First-principles data

Formula; Symmetry; System; Theory; Remark; Result; expt.
LiBr; No. 136; -; DFT (r2SCAN); without LO-TO splitting; highest zone-center phonon frequency 367 cm⁻¹; LiBr (Fm-3m): highest zone-centre phonon 171 cm⁻¹ (film, 295 K, far-infrared transmission minimum)
In3GaAs3P; No. 25; -; PET-OMAD-S+D3(BJ) (machine-learned potential); -; volume 25.2 Å³ per atom; -
CdHg5S2Se4; No. 1; -; TASK; -; theoretical smallest direct gap 0.212 eV; -
PdNi2Ge4; No. 166; +4.5% biaxial strain in the (0001) plane; DFT (r2SCAN); -; volume 16.2 Å³ per atom; -